{"formula": "La₅AgPb₃", "sg": "P6₃/mcm", "case": "ε_biax = +2.4% in the (10-10) plane", "xc": "r²SCAN", "lattice parameter c [Å]": 7.172, "ρ_calc [g/cm3]": 7.832, "average nearest-neighbor distance [Å]": 3.303, "shortest La–neighbor distance in the first coordination shell [Å]": 3.175, "first-shell La bond distance (max.) [Å]": 3.765, "relative change in the (10-10) interplanar spacing [%]": -1.932, "experiment": "unstrained La5AgPb3 (P63/mcm): a = 9.773, c = 6.89 Å (powder X-ray diffraction)"}
{"formula": "Ga₂AsBi", "sg": "P-4m2", "case": "under 1 GPa pressure", "xc": "r²SCAN", "ΔV/V_0 [%]": -1.780}
{"formula": "CrNbF₆", "sg": "I4/mmm", "xc": "r²SCAN", "maximum site-projected spin moment [μ_B]": 3.721}
{"formula": "Sn2ZrTiO6", "sg": "Pmm2", "case": "+3% uniaxial strain along [010], other dimensions held", "xc": "rev-vdW-DF2", "remark": "doubtful", "directionally averaged hole effective mass (harmonic mean) [m_0]": 0.538}
{"formula": "normal spinel dimagnesium titanate", "case": "under 7.5 GPa pressure", "xc": "PET-OMAD-S (machine-learned potential)", "volume per atom [Å³/atom]": 10.1}
{"formula": "cubic perovskite caesium calcium fluoride", "case": "ε_biax = +3% in the (001) plane", "xc": "GGA-PBE", "calculated E_g^dir [eV]": 6.651}
{"formula": "BiSbNb₂Cl₁₆", "sg": "C2", "case": "uniaxial [010] strain of +3%", "xc": "HSE06@PBE", "calculated E_g^dir [eV]": 2.761}
{"formula": "ordered Ga₀.₂₅Al₀.₇₅As₀.₂₅Sb₀.₇₅", "sg": "Cm", "xc": "GGA-PBEsol", "volume per atom [Å³/atom]": 27.5}
{"formula": "NaBi", "sg": "P4/mmm", "xc": "revPBE", "DOS within ~0.2 eV of E_F [states/eV per atom]": 0.391, "mean Fermi speed [10⁵ m/s]": 9.842}
{"formula": "PdRuFe4", "sg": "Cmme", "case": "+2.4% biaxial strain in the (001) plane", "xc": "DFT-LDA", "total magnetic moment per atom [μ_B/atom]": 1.92}
{"formula": "ordered ScGa₀.₅Al₀.₅O₃", "sg": "R3", "xc": "GGA-PBEsol", "elastic constant C33 [GPa]": 252.7, "elastic constant C44 [GPa]": 84.79, "VRH Poisson's ratio": 0.300, "polycrystalline longitudinal sound velocity [km/s]": 8.152, "isotropic aggregate V_S [km/s]": 4.361, "Debye temperature (elastic) [K]": 668.6}
{"formula": "Al₆MoO₁₂", "sg": "R-3", "case": "strained +3.38% in shear between [11-20] and [1-100]", "xc": "GGA-PBEsol", "calculated E_g^dir [eV]": 2.467}